DFT results

Q: What does GGA-PBEsol give for wurtzite BeSe (space group P63mc) (+3% biaxial strain in the (11-20) plane)?
A: The average volume per atom is 17.6 Å³/atom.

Q: What does GGA-PBEsol give for RbNa$_{2}$CuS$_{2}$ (space group I4/mmm)?
A: The average volume per atom is 26.7 Å³/atom.

Q: What does GGA-PBEsol give for La$_{2}$Ge$_{2}$S$_{3}$OCl$_{2}$ (space group Pm)?
A: The average volume per atom is 28.2 Å³/atom.

Q: What does r²SCAN give for SrLa3Zn2 (space group P4/mmm)?
A: The average volume per atom is 33.1 Å³/atom.

Task: estimate the r²SCANh result for In$_{6}$PSb$_{5}$ (space group C222) (external pressure of 2 GPa).
Answer: average volume per atom 31.9 Å³/atom

Q: What does PET-OMat-S+D3(BJ) (machine-learned potential) give for Ga$_{2}$AlP$_{3}$ (space group I$\bar{4}$m2)?
A: The average volume per atom is 20.2 Å³/atom.

Task: estimate the HSE06 result for chalcopyrite zinc silicon diphosphide (uniaxial strain ε = +1.6% along [100]).
Answer: average volume per atom 19.2 Å³/atom

Task: estimate the SCAN+rVV10 result for CdSn$_{2}$Se$_{3}$ (space group P$\bar{3}$m1).
Answer: average volume per atom 25.6 Å³/atom

Task: estimate the PET-OMAD-S (machine-learned potential) result for SnSi$_{3}$ (space group Cm).
Answer: average volume per atom 23.3 Å³/atom

Task: estimate the r²SCAN result for NaTlCdTe$_{2}$ (space group C2/m).
Answer: average volume per atom 34.1 Å³/atom

Q: What does r²SCAN give for ScAgCd2 (space group Fm-3m) (-0.8% biaxial strain in the (111) plane)?
A: The average volume per atom is 19.4 Å³/atom.

Q: What does r²SCAN give for Ni2B (space group I4/mcm) (-2.4% uniaxial strain along [001])?
A: The average volume per atom is 8.4 Å³/atom.
Experimentally, unstrained Ni2B (I4/mcm) has a volume of 8.82 Å³/atom (diffraction).

Q: What does HSE06 give for Rb2TiF4Cl2 (space group C2/m)?
A: The average volume per atom is 22.3 Å³/atom.

Q: What does r²SCAN give for SnGe4Si (space group Cm)?
A: The average volume per atom is 24.2 Å³/atom.

Q: What does HSE06 give for CdInPSe (space group R3m)?
A: The average volume per atom is 27.2 Å³/atom.

Q: What does HSEsol+SOC give for SrPt3Ga2 (space group P6/mmm)?
A: The average volume per atom is 17.8 Å³/atom.

Q: What does rev-vdW-DF2 give for In4AlP4Sb (space group R3m)?
A: The average volume per atom is 27.0 Å³/atom.

Task: estimate the EAM (force field) result for hcp aluminium (space group P6$_{3}$/mmc).
Answer: average volume per atom 16.8 Å³/atom
Experiment gives Al (Fm-3m) a volume of 16.41 Å³/atom (diffraction).

Task: estimate the WC result for HfRuN (space group P4/nmm).
Answer: average volume per atom 12.4 Å³/atom

Task: estimate the r²SCAN+SOC result for Sc$_{2}$Pt$_{4}$Cu$_{2}$B (space group I4/mmm).
Answer: average volume per atom 14.6 Å³/atom

Task: estimate the HISS result for GeSiCSn (space group P3m1).
Answer: average volume per atom 18.0 Å³/atom

Task: estimate the GGA-PBEsol result for Cu$_{4}$S$_{3}$O (space group I$\bar{4}$2m).
Answer: average volume per atom 15.4 Å³/atom

Task: estimate the PET-OMat-S+D3(BJ) (machine-learned potential) result for CdPbSeTe (space group P3m1) (external pressure of 1.5 GPa).
Answer: average volume per atom 31.7 Å³/atom

Task: estimate the HSE06 result for ScNbAl$_{4}$ (space group F$\bar{4}$3m).
Answer: average volume per atom 16.7 Å³/atom